Crystal  Symmetry  System  Theory  Magnetic moment per atom [μB/atom]  lab value
NiPt  No. 166  (11-20)-plane biaxial strain: +1%  LDA+SOC  0.45  unstrained Ni0.5Pt0.5 (alloy, Fm-3m): saturation moment per atom 0.22 μB (average moment per atom)